DFT results

Formula, Symmetry, Case, Method, Result, measured
WAlN2, P3m1, +2.4% biaxial strain in the (0001) plane, r2SCAN, computed band-gap energy 0.00 eV, -
Pd4ZrSrAs2, R-3m, at 2 GPa, PBEsol, V/N 18.2 Å3/atom, -
GePbC2, R3m, -, LDA, density of states N(E) averaged over approximately EF ± 0.2 eV 0.360 states/eV per atom; ⟨vF⟩ 4.895 10⁵ m/s, -
Zn2GaAl3O8, R-3m, -, PBE, V/N 10.1 Å3/atom, -
AlSc6GaN8, Pmm2, -, PBE, ΔEf -1.53 eV atom⁻¹, -
VTa3O10, Pm, +3.6% biaxial strain in the (001) plane, LDA, d_max from Ta to its first coordination shell 2.176 angstrom; relative change in the (001) interplanar spacing -2.659 %, -
RbLiCuBr4, I-4m2, -, PET-OMat-S (machine-learned potential), V/N 36.5 Å3/atom, -
BiLiO2, P4mm, -, LDA, computed band-gap energy 1.50 eV, -
Pt3Fe, P4/mmm, +1.5% biaxial strain in the (001) plane, PBEsol, relative change in the (001) interplanar spacing -1.838 %, -
MgCu4S5, I-4, -, PET-MAD-S 1.6 (machine-learned potential), V/N 18.2 Å3/atom, -
Sc2RbCsSe4, C2/m, -1.5% uniaxial strain along [001], LDA, computed band-gap energy 1.22 eV, -
Co2PtAl, Pmmm, -1.6% biaxial strain in the (100) plane, PBEsol, V/N 12.0 Å3/atom, -
In4TeSeS2, P3m1, -, LDA, ΔEf -0.51 eV atom⁻¹, -
Hf2CaSrO6, P4/mmm, -, PW91, electron effective mass 0.49 m0, -
magnesium germanium nitride, P3m1, -, HSEsol, computed band-gap energy 1.23 eV, "MgGeN2 (Pna21): band gap 4.28 eV (film, optical transmittance)"
SnNbS3Se, P3m1, -, r²SCAN+rVV10, density of states N(E) averaged over approximately EF ± 0.2 eV 0.359 states/eV per atom, -